Computed values

HSE06 predicts that MnCs$_2$Cl$_4$F$_2$ (space group I4/mmm) has a theoretical minimum vertical gap between the valence and conduction bands of 2.15 eV.
HSE06 predicts that Mg4CdS5 (space group P3m1) has a theoretical minimum vertical gap between the valence and conduction bands of 3.22 eV and a theoretical fundamental gap including spin–orbit effects of 3.20 eV.
Measurements on GaTaO4 (P2/c) find a band gap of 4.61 eV (powder, diffuse reflectance). HSE06 predicts that GaTaO4 (space group I41md) has a theoretical minimum vertical gap between the valence and conduction bands of 4.05 eV, a theoretical fundamental gap including spin–orbit effects of 4.04 eV and a theoretical minimum direct band gap with spin-orbit coupling of 4.04 eV.
HSE06 gives CuRb$_3$Cs$_2$Sb$_2$ (space group R$\bar{3}$m) a theoretical minimum vertical gap between the valence and conduction bands of 1.80 eV, a theoretical fundamental gap including spin–orbit effects of 1.53 eV and a theoretical minimum direct band gap with spin-orbit coupling of 1.65 eV.
HSE06 gives PtLa$_6$O$_{12}$ (space group R$\bar{3}$) a theoretical minimum vertical gap between the valence and conduction bands of 1.06 eV.
HSE06 predicts that C$_{18}$H$_{34}$MnN$_4$O$_{14}$ (space group P$\bar{1}$) has a theoretical minimum vertical gap between the valence and conduction bands of 3.52 eV.
r2SCAN+U gives CoNiCa$_2$Si$_4$O$_{12}$ (space group C2) a theoretical minimum vertical gap between the valence and conduction bands of 3.82 eV.
r2SCAN+U gives BaMgTiF7 (space group P21/c) a theoretical minimum vertical gap between the valence and conduction bands of 2.14 eV.
HSE06 predicts that GaNa$_3$Br$_4$ (space group Cmmm) has a theoretical minimum vertical gap between the valence and conduction bands of 4.02 eV and a theoretical fundamental gap including spin–orbit effects of 3.95 eV.
HSE06 gives TmTl$_2$KF$_6$ (space group P2$_1$/c) (remark: 4f levels left out) a theoretical minimum vertical gap between the valence and conduction bands of 5.78 eV, a theoretical fundamental gap including spin–orbit effects of 5.56 eV and a theoretical minimum direct band gap with spin-orbit coupling of 5.59 eV.
HSE06 predicts that C$_{12}$H$_8$MnN$_8$ (space group P2$_1$) has a theoretical minimum vertical gap between the valence and conduction bands of 3.25 eV.
HSE06 predicts that IrBaSbO$_6$ (space group P312) has a theoretical minimum vertical gap between the valence and conduction bands of 1.77 eV.